DFT results

r2SCAN gives ScRuSi (space group P-62m) a V/N of 15.3 A^3/atom.

r2SCAN+U predicts that PtNiF6 (space group R-3) has a V/N of 12.0 A^3/atom. Experimentally, it has a volume of 12.00 Å³/atom (diffraction).

r2SCAN predicts that PtNbGe (space group Pnma) has a V/N of 16.0 A^3/atom.

r2SCAN+U predicts that Fe2CdO4 spinel ferrite has a V/N of 11.9 A^3/atom.

r2SCAN gives Co2Ge (space group Pnma) a V/N of 11.3 A^3/atom.

r2SCAN gives PdSbTe (space group P213) a V/N of 24.1 A^3/atom. In the lab, it shows a volume of 23.27 Å³/atom (diffraction).

r2SCAN gives Ga3Mn5 (space group Cmmm) a V/N of 14.2 A^3/atom.

r2SCAN+rVV10 predicts that Li2TeS3 (space group P21/c) has a V/N of 20.1 A^3/atom.

r2SCAN predicts that BiRu2O7 (space group I212121) has a V/N of 13.2 A^3/atom.

r2SCAN+rVV10 gives NaAsTe2 (space group C2) a V/N of 30.1 A^3/atom.

HSE06 predicts that SnGd4Se3 (space group R-3m) has a V/N of 26.5 A^3/atom.

r2SCAN gives NdSb (space group Fm-3m) a V/N of 32.8 A^3/atom. Measurements on it find a volume of 31.54 Å³/atom (diffraction).

r2SCAN gives Rb2S5 (space group P212121) a V/N of 29.3 A^3/atom. Experiment gives it a volume of 28.90 Å³/atom (diffraction).

r2SCAN predicts that Co3ZnC (space group Pm-3m) has a V/N of 10.3 A^3/atom.

r2SCAN gives Pr2Co3RuSi4 (space group P-4m2) a V/N of 16.1 A^3/atom.

r2SCAN+rVV10 gives Li2CsSb (space group Pmmn) a V/N of 31.3 A^3/atom.